MoSeTe (space group P6̄m2)
functional: optB88-vdW
hole mass (harmonic mean over directions): 1.049 m_e
shear modulus (Hill average): 30.49 GPa
Young's modulus (Hill average): 76.53 GPa
elastic constant C11: 148.8 GPa
elastic constant C12: 44.16 GPa

platinum monogermanide (PtGe) (space group P2₁3)
functional: GGA-PBE
lowest optical phonon at the zone centre (negative if imaginary): 39.55 cm⁻¹

SnSi₂ (space group I4/mmm)
functional: PET-OMat-S (machine-learned potential)
energy relative to the I-4m2 structure: 248.6 meV/atom

Pb₄Zn₄CoY₂ (space group Pmm2), -1% biaxial strain in the (010) plane
functional: GGA-PBE
volume: 22.2 Å³/atom

TiGe₂O₆ (space group C2)
functional: GGA-PBEsol
bulk modulus: 20 GPa

ordered Hf₀.₂₅Ti₀.₇₅N (space group Pm3̄m)
functional: r2SCAN meta-GGA
density of states within about 0.2 eV of the Fermi level: 0.417 states/eV per atom

ordered Ge₀.₂₅Si₀.₇₅ (space group R3m)
functional: GGA-PBEsol
lowest optical phonon at the zone centre (negative if imaginary): 90.57 cm⁻¹

Al₂CuCo (space group R3m)
functional: AM05
remark: doubtful
mean Fermi velocity: 3.080 10⁵ m/s

Sc₅YN₆ (space group P2/m)
functional: HSE06 hybrid DFT
theoretical band gap: 0.85 eV

AlBN₂ (space group P3̄m1), at 2 GPa
functional: PBE+D3(BJ)
volume: 11.5 Å³/atom

L12 Au₃Ag (space group Pm3̄m)
functional: WC
remark: doubtful
density of states within about 0.2 eV of the Fermi level: 0.259 states/eV per atom

AuAlN2 (space group R3m)
functional: PET-MAD-S 1.6 (machine-learned potential)
bulk modulus: 161 GPa

Mo3C2P (space group R32)
functional: revPBE
density of states within about 0.2 eV of the Fermi level: 0.290 states/eV per atom

ordered Sn₀.₂₅Si₀.₂₅Ge₀.₅O₂ (space group P1̄), -0.5% biaxial strain in the (001) plane
functional: rigid-ion Morse (force field)
volume: 9.7 Å³/atom

ordered Ge₀.₇₅Si₀.₂₅ (space group P3̄m1), +2% biaxial strain in the (11-20) plane
functional: Tersoff (force field)
lowest optical phonon at the zone centre (negative if imaginary): 73.81 cm⁻¹

ordered W₀.₅Mo₀.₅SSe (space group P6̄m2), at 8 GPa
functional: DFT-LDA
volume: 16.4 Å³/atom

Zn₂Ta (space group P6₃/mmc), +2% biaxial strain in the (0001) plane
functional: GGA-PBE
strain normal to the (0001) plane: -1.221 %

tungsten(IV) sulfide (WS₂) (space group R3m), at 3 GPa
functional: rev-vdW-DF2
lattice constant a: 3.151 Å
lattice constant c: 17.82 Å
density: 8.063 g/cm³
mean distance to the nearest neighbour: 2.407 Å
shortest distance from W to another atom: 2.407 Å
expt.: WS2 (3R, R3m) at ambient pressure: a = 3.16, c = 18.45 Å, density = 7.73 g/cm³

InSc₅N₆ (space group C2/m), -1.6% biaxial strain in the (001) plane
functional: GGA-PBE
hole mass (harmonic mean over directions): 0.518 m_e
energy relative to the unstrained cell: 8.056 meV/atom
mean in-plane stress, positive in tension: -6.899 GPa

ordered PtNiGa₁.₅Al₁.₅ (space group Pm), -1.5% biaxial strain in the (001) plane
functional: r2SCAN meta-GGA
density of states within about 0.2 eV of the Fermi level: 0.207 states/eV per atom

ordered Hf₀.₅Zr₀.₅Se₂, 2D sheet, +3% uniaxial strain along a shortest lattice vector
functional: rVV10
mean electron mass: 0.30 m_e

wurtzite cuprous hydride
functional: PBE+D3(BJ)
volume: 7.7 Å³/atom
expt.: volume = 8.36 Å³/atom (diffraction)

ordered In₀.₅Ga₀.₅YN₂ (space group P4̄2m)
functional: HSE06 hybrid DFT
theoretical smallest direct gap: 1.599 eV

lithium bismuthate (LiBiO₃) (space group R3̄c)
functional: MACE-MPA-0 (machine-learned potential)
volume: 12.5 Å³/atom